Computed values

Within HSE06, chalcopyrite CuGaS2 in I-42d (+0.75% biaxial strain in the (001) plane) is found to have a calculated smallest direct gap of 2.120 eV, an E_strained − E_unstrained of 0.640 meV atom⁻¹ and a ⟨σ_∥⟩ (tension positive) of 0.710 GPa. Measurements on unstrained CuGaS2 (chalcopyrite, I-42d) find a band gap of 2.43 eV.

AlGa2PAs2 in I-4m2 (+3% uniaxial strain along [100]) was studied in TPSSh, where its calculated smallest direct gap equals 1.800 eV.

monoclinic mercury platinum chloride HgPtCl6 in C2/m (-3% strain applied along the [001] axis) was studied in RS-DDH, where its calculated smallest direct gap equals 3.146 eV.

tetragonal AgCu2PS4 in I-42m was studied in HISS, where its calculated smallest direct gap equals 3.141 eV.

Within Hartree-Fock, tetragonal silver zinc gallium selenide AgZn2GaSe4 in I-42m (+1.2% strain applied along the [110] axis) is found to have a calculated smallest direct gap of 7.884 eV.

Within PBEsol, NaZnAsO4 in I-4 is found to have a calculated smallest direct gap of 3.242 eV.

monoclinic Ga2Si2O7 in C2/m was studied in PBEsol, where its calculated smallest direct gap equals 3.651 eV.

Within r2SCAN, tetragonal scandium gallium aluminum nitride ScGaAlN3 in I4mm (+3% biaxial strain parallel to (110)) is found to have a calculated smallest direct gap of 1.257 eV.

rhombohedral sodium lead cadmium chloride Na2PbCdCl6 in R3 was studied in evGW0@PBEsol, where its calculated smallest direct gap equals 5.847 eV.

Within r2SCAN, tetragonal zirconium tin telluride ZrSnTe4 in I-4 (using the TiSnTe4 cell parameters) is found to have a calculated smallest direct gap of 0.840 eV.

Within HISS+SOC, dolomite-type SrMgC2O6 (-2% biaxial strain parallel to (0001)) is found to have a calculated smallest direct gap of 8.390 eV.

Within DD-RSH-CAM, tetragonal ZnAl2Te4 (zinc aluminum telluride) in P-42m is found to have a calculated smallest direct gap of 2.334 eV.

triclinic Bi3SbS4Br4 in P1 (+1.2% biaxial strain parallel to (100)) was studied in B1WC, where its calculated smallest direct gap equals 2.505 eV.

Within PBE0, InN (indium(III) nitride) is found to have a calculated smallest direct gap of 1.266 eV. Measurements on it find a band gap of 0.7 eV (photoluminescence).

Within HSE06, tetragonal NaRbSeO4 in I-4 is found to have a calculated smallest direct gap of 5.781 eV.

Na4OI2 in I4/mmm was studied in HSE06, where its calculated smallest direct gap equals 3.678 eV.